As measured, GaP (F-43m) has an electron mass of 0.25 m_e (n-type, cyclotron mass, B along [100], pulsed-field cyclotron resonance). PBE+rVV10L gives zinc-blende GaP (space group F-43m) (remark: doubtful) an average electron effective mass of 0.32 m_e.

PET-OMAD-S (machine-learned potential) predicts that rock-salt InTe has a Hill-averaged shear modulus GH of 17.02 GPa, a Young's modulus E in the Hill approximation of 45.39 GPa, an elastic stiffness c11 of 77.66 GPa, an elastic stiffness c12 of 29.17 GPa, an elastic stiffness c44 of 13.39 GPa and a Hill-averaged Poisson ratio of 0.333.

PET-MAD-S 1.6 (machine-learned potential) gives HfSiC2 (space group P-4m2) (-2% biaxial strain in the (001) plane) a strain energy Es of 6.765 meV per atom and a mean biaxial stress (tension positive) of -4.418 GPa.

PET-MAD-S 1.6+D3(BJ) (machine-learned potential) gives TiSiC2 (space group R3m) (+2% biaxial strain in the (0001) plane) a lowest optical-branch frequency at the BZ center (negative for an imaginary mode) of 206.4 cm-1, an average lattice thermal conductivity at 300 K of 125.3 W m-1 K-1, a κL perpendicular to c at 300 K of 138.0 W m-1 K-1, a c-axis κ_lat at 300 K of 99.95 W m-1 K-1 and a directionally averaged lattice thermal conductivity at 300 K without isotope scattering of 140.7 W m-1 K-1.

r²SCAN predicts that NaNbN2 (space group R-3m) has a cell volume per atom of 11.9 A^3/atom.

In experiments on ScP (Fm-3m) at ambient pressure, the volume is 18.74 Å³/atom (diffraction). MACE-MPA-0 (machine-learned potential) predicts that rock-salt ScP (space group Fm-3m) (at 4 GPa) has a cell volume per atom of 18.1 A^3/atom.

GGA-PBEsol gives SrWS4 (space group I41/a) a hole effective mass mh* harmonically averaged over directions of 1.270 m_e, a Hill-averaged shear modulus GH of 11.45 GPa, a Young's modulus E in the Hill approximation of 31.20 GPa, an elastic stiffness c11 of 58.93 GPa and an elastic stiffness c12 of 30.48 GPa.

Experiment gives unstrained Ti (hcp (α), P63/mmc) a resistivity of 46.9 μΩ cm (single crystal, in the basal plane, 300 K). Experiment gives unstrained Ti (hcp, P63/mmc) an electron–phonon coupling constant of 0.38. Experiment gives unstrained Ti (hexagonal, P63/mmc) a resistivity of 48 μΩ cm (single crystal, along c, 298 K). r²SCAN predicts that alpha-Ti (space group P63/mmc) (-2.4% biaxial strain in the (0001) plane, other dimensions held) has a lowest optical-branch frequency at the BZ center (negative for an imaginary mode) of 140.9 cm-1, a phonon-limited in-plane resistivity ρab at 300 K of 42.10 μΩ·cm, a phonon resistivity ρph parallel to c at T = 300 K of 38.28 μΩ·cm, an EPC constant λ of 0.507 and a 300 K electron mean free path of 3.271 nm.

GGA-PBEsol gives HfTaC2 (space group P4/mmm) a resistivity ρ at 300 K of 15.0 μΩ·cm.

WC gives InAl2P2As (space group P3m1) an average electron effective mass of 0.34 m_e.

GGA-PBEsol gives MgLi2 (space group Fd-3m) a cell volume per atom of 19.7 A^3/atom.

When unstrained NbSiAs (P4/nmm) is measured, the resistivity is 410 μΩ cm (300 K). GGA-PBEsol gives NbSiAs (space group P4/nmm) (-1.2% biaxial strain in the (001) plane) (remark: doubtful: the k-mesh, or the interpolation on it, may be too coarse) a phonon-limited in-plane resistivity ρab at 300 K of 29.09 μΩ·cm, a phonon resistivity ρph parallel to c at T = 300 K of 49.53 μΩ·cm, an EPC constant λ of 0.148 and a 300 K electron mean free path of 17.12 nm.